First-principles data

- V (#223): PET-MAD-S 1.6 (machine-learned potential) cell volume per atom 13.6 Å3/atom; vs observed: V (Im-3m): volume = 13.73 Å³/atom (diffraction)
- Ag2CdI4 (P-42m): GFN1-xTB (tight binding) cell volume per atom 38.4 Å3/atom
- BaPb$_3$O$_4$ (#107): DFT (r2SCAN) cell volume per atom 21.4 Å3/atom
- Ti$_3$Zn$_6$SiGe$_2$ (#12): DFT (PBEsol) cell volume per atom 14.2 Å3/atom